Simulation summary

| formula | space group | case | theory | remark | result | lab value |
|---|---|---|---|---|---|---|
| Ti6TlBi | Pm-3, No. 200 | (111) facet | DFT (r2SCAN) | - | surface formation energy 1.7 J/m^2 | - |
| Y2CuSe | Cmcm, No. 63 | - | Boltzmann equation in r2SCAN+rVV10 | without scattering by electrons; metallic, and in good metals electrons carry most of the heat; the lattice part leaves out scattering by electrons, so may be too high | ratio of maximum to minimum directional lattice thermal conductivity at 300 K from the Boltzmann transport equation with the r2SCAN functional 3.78; smallest eigenvalue of the κ_L tensor at 300 K (r2SCAN-BTE) 2.25 W m⁻¹ K⁻¹; r²SCAN+rVV10 κ_l,avg at T = 300 K 6.42 W m⁻¹ K⁻¹ | - |
| CuAu6Zn2 | P4_2/mnm, No. 136 | - | DFT (r2SCAN) | - | magnetization M 0.0 μB per atom | - |
| BaW2O6 | Cmcm, No. 63 | - | r2SCANh | - | maximum local magnetic moment 0.22 μB; saturation magnetisation μ_0M_s 0.09 T | - |
| sulvanite Cu3NbTe4 | - | - | DFT (r2SCAN) | - | phononic thermal conductivity κ_ph parallel to the crystallographic a axis at 300 K from the BTE at the r2SCAN level 5.01 W m⁻¹ K⁻¹; lattice thermal cond. κ_latt ∥ b (T = 300 K, r2SCAN, Boltzmann eq.) 5.01 W m⁻¹ K⁻¹; phonon thermal conductivity along the c axis at 300 K from r2SCAN Boltzmann transport calculations 5.01 W m⁻¹ K⁻¹; κ-weighted median phonon MFP (r2SCAN, BTE, 300 K) 81.7 nm; direction-averaged phonon thermal conductivity of the isotopically pure crystal at 300 K from the Boltzmann transport equation with r2SCAN 5.09 W m⁻¹ K⁻¹; τ_4ph⁻¹/τ_tot⁻¹ for heat-carrying modes (r2SCAN-BTE, T = 300 K) 8.5 % | - |
| TaRhP | Pnma | - | DFT (r2SCAN) | - | density 12.39 g/cc; decomposition energy (negative if stable) 32 meV per atom; cohesive energy (E_coh) 6.45 eV per atom; total density of states (TDOS) at E_F 0.56 per eV per atom | - |
| Bi2WO6 | Aea2, No. 41 | - | r2SCAN+rVV10 | - | magnetization M 0.0 μB per atom | - |
| Li2MgHfS4 | C2/m | - | r2SCAN+rVV10 | - | magnetization M 0.0 μB per atom | - |
| AuAsS | P2_1/m, No. 11 | - | hybrid DFT (HSE06) | - | computed bandgap 0.5 eV | - |
| SrCaSi | P-62m, No. 189 | - | DFT (r2SCAN) | - | V/N 30 Å³ per atom | SrCaSi (Pnma): volume 30.63 Å³/atom (diffraction) |
| wurtzite-derived Zn2PN3 | - | temperature: 300, grain: 20, mass of: Zn, mass: 24.3 | Boltzmann equation in r2SCAN, with Zn's mass set to 24.3 | - | orientation-averaged phonon thermal conductivity at 300 K from the Boltzmann transport equation using r²SCAN and a modified mass for one element 42.27 W m⁻¹ K⁻¹; lattice thermal conductivity along the most conductive direction at 300 K (BTE, r2SCAN, atomic mass of one element changed) 48.17 W m⁻¹ K⁻¹; r2SCAN BTE phonon thermal conductivity κ_ph in the direction of poorest heat conduction at 300 K, with one element assigned a different mass 39.30 W m⁻¹ K⁻¹; r2SCAN-BTE phonon thermal conductivity anisotropy factor (highest/lowest direction) at 300 K after changing the atomic mass of one element 1.23; isotopically pure average lattice thermal conductivity at 300 K (r2SCAN, BTE, one element's mass changed) 43.06 W m⁻¹ K⁻¹; r²SCAN BTE mode-averaged phonon linewidth normalized by frequency at 300 K with mass substitution on one element 0.85 % | - |
| KCu2TaSe4 | Ama2 | - | DFT (r2SCAN) | - | V/N 26 Å³ per atom | volume 25.52 Å³/atom (diffraction) |